{"compound": "TaGaSeCl4", "space_group": "C2", "method": "r2SCAN", "remark": "without LO-TO splitting", "highest Γ-point phonon frequency [cm-1]": 356}
{"compound": "KAuS3", "space_group": "C2/c", "method": "HSE06", "remark": "without LO-TO splitting", "highest Γ-point phonon frequency [cm-1]": 470}
{"compound": "AlGa3O4F4", "space_group": "P3m1", "method": "HSE06+D3(BJ)", "remark": "without LO-TO splitting", "highest Γ-point phonon frequency [cm-1]": 732}
{"compound": "RuAl5", "space_group": "Pmmm", "method": "optPBE-vdW", "remark": "without LO-TO splitting", "highest Γ-point phonon frequency [cm-1]": 408}
{"compound": "Cs2NaTa3O9", "space_group": "P-3m1", "method": "PBEsol", "remark": "without LO-TO splitting", "highest Γ-point phonon frequency [cm-1]": 829}
{"compound": "Zn4AuCu", "space_group": "P4/mmm", "method": "PET-MAD-S 1.6 (machine-learned potential)", "remark": "without LO-TO splitting", "highest Γ-point phonon frequency [cm-1]": 192}
{"compound": "ordered Ga0.875Al0.125S", "space_group": "P3m1", "system": "under uniaxial strain of -1% in the [11-20] direction", "method": "r²SCAN+D3(BJ)", "remark": "without LO-TO splitting", "highest Γ-point phonon frequency [cm-1]": 469}
{"compound": "Ca2Al2Se5", "space_group": "P-3m1", "system": "+0.5% biaxial strain in the (0001) plane", "method": "r²SCAN+D3(BJ)", "remark": "without LO-TO splitting", "highest Γ-point phonon frequency [cm-1]": 473}
{"compound": "ordered In0.5Al0.5P", "space_group": "I-42d", "method": "rVV10", "remark": "without LO-TO splitting", "highest Γ-point phonon frequency [cm-1]": 423}
{"compound": "Sc2PbTiO6", "space_group": "R3", "method": "PBEsol", "remark": "without LO-TO splitting", "highest Γ-point phonon frequency [cm-1]": 676}
{"compound": "plattnerite (PbO2)", "system": "(100) biaxial strain, ε = +2.4%", "measured": "unstrained PbO2 (P42/mnm): highest zone-centre phonon 653 cm⁻¹ (Raman)", "method": "PBEsol", "remark": "without LO-TO splitting", "highest Γ-point phonon frequency [cm-1]": 600}
{"compound": "cubic TiC", "system": "under uniaxial strain of -1.5% in the [001] direction", "method": "r2SCAN", "remark": "without LO-TO splitting", "highest Γ-point phonon frequency [cm-1]": 548}
{"compound": "L12 TiPd3", "system": "(001) biaxial strain, ε = -2%", "method": "WC", "remark": "without LO-TO splitting", "highest Γ-point phonon frequency [cm-1]": 244}
{"compound": "HfTiIr2Cu2Ga2", "space_group": "P-4m2", "method": "PBEsol", "remark": "without LO-TO splitting", "highest Γ-point phonon frequency [cm-1]": 268}
{"compound": "W3MoS3Se5", "space_group": "P3m1", "method": "r²SCAN+D3(BJ)", "remark": "without LO-TO splitting", "highest Γ-point phonon frequency [cm-1]": 422}
{"compound": "Ta5Cr", "space_group": "C2/m", "method": "PET-OMat-S (machine-learned potential)", "remark": "without LO-TO splitting", "highest Γ-point phonon frequency [cm-1]": 216}